| crystal | symmetry | case | measured | method | mean atomic volume [Å3/atom] |
|---|---|---|---|---|---|
| Ni₈Co₂FeMn | Fmm2 | - | - | BEEF-vdW | 11 |
| orthorhombic SnTi₃ | - | - | - | HISS | 17 |
| In₄BSb₅ | Imm2 | +0.5% biaxial strain in the (001) plane | - | PET-OMAD-S (machine-learned potential) | 31 |
| SnInSb | F4̄3m | - | - | PBEsol | 30 |
| Y₃As₂Bi | P3̄m1 | -0.8% biaxial strain in the (0001) plane | - | HSE06 | 26 |
| Bi3SbP4S4 | P1 | - | - | r²SCAN+D3(BJ) | 27 |
| Mg₂BN₂Br | C2/c | - | - | r²SCAN | 15 |
| Pb₃Si₅ | R3m | - | - | r²SCAN | 27 |
| ZnCu₂GeSe₃Te | Cm | - | - | HSEsol | 23 |
| Ti₂NbTa₃C₆ | P3m1 | - | - | TPSS | 11 |
| Hf3NbC2N2 | Cmmm | - | - | r²SCAN | 12 |
| Sn₃AuBa | I4mm | - | volume 27.75 Å³/atom (293 K, diffraction) | r²SCAN | 29 |
| AgSrO₂ | C2/m | -1.2% uniaxial strain along [001] | - | PBEsol | 15 |
| Ga₇PAs₄Sb₂ | R3m | - | - | PET-MAD-S 1.6 (machine-learned potential) | 24 |
| Mo3S2SeTe3 | Cm | at 6 GPa | - | HSE06+D3(BJ) | 19 |
| r-BN | R3m | at 4 GPa | BN (F-43m) at ambient pressure: volume 5.91 Å³/atom (diffraction) | rev-vdW-DF2 | 8 |